When Ba1 Pd1 S3 Ti1 (space group Cmcm, No. 63) is calculated with DFT (r2SCAN), the volume is 21 Å³/atom.
When B2 F2 Hg1 Ti3 (space group P3m1, No. 156) is calculated with r²SCAN+rVV10, the volume is 12 Å³/atom.
We ran r²SCAN+U on Ni3Fe3O8 (space group Cm) and found that its volume is 11 Å³/atom.
When Nd2 Ni1 O4 (space group I4/mmm, No. 139) is calculated with r²SCAN+U, the volume is 13 Å³/atom. Measurements on it find a volume of 12.96 Å³/atom (diffraction).
When NaCaN4 (space group I41/amd) is calculated with r²SCAN+rVV10, the volume is 12 Å³/atom.
When B4 Er1 Ir4 (space group P4₂/nmc, No. 137) is calculated with DFT (PBE), the volume is 12 Å³/atom.
We ran r²SCAN+rVV10 on Br6 Cs3 Sb1 (space group R3̄c, No. 167) and found that its volume is 43 Å³/atom.
When Mo2RuSb7 (space group I4/mmm) is calculated with DFT (r2SCAN), the volume is 22 Å³/atom.